- orthorhombic In6NP5 (space group Pmm2), point defect Fe(In) (site 4 of 4), 1 in 12: hybrid DFT (HSE06) calculated maximum gap around the Fermi energy 0.278 eV, calculated energy gap between occupied and unoccupied states 0.278 eV, total magnetization of the cell 5 Bohr magnetons, maximum spin magnetic moment on a single atom 3.743 Bohr magnetons
- trigonal cesium antimony chloride (space group P-3m1), point defect Cd(Sb), 16.7% Cd: hybrid DFT (HSE06) (remark: doubtful: the k-mesh, or the interpolation on it, may be too coarse) calculated maximum gap around the Fermi energy 3.120 eV [expt.: undoped Cs3Sb2Cl9 (P-3m1): optical gap 2.96 eV (powder, absorption edge)]